Computed values

[r²SCAN+D3(BJ)] monoclinic MoTe2 [P21/m], isolated sheet, 2L: work function φ = 4.68 eV; vs expt.: MoTe2 (1T' (monoclinic), P21/m): work function 4.5 eV (film, UPS)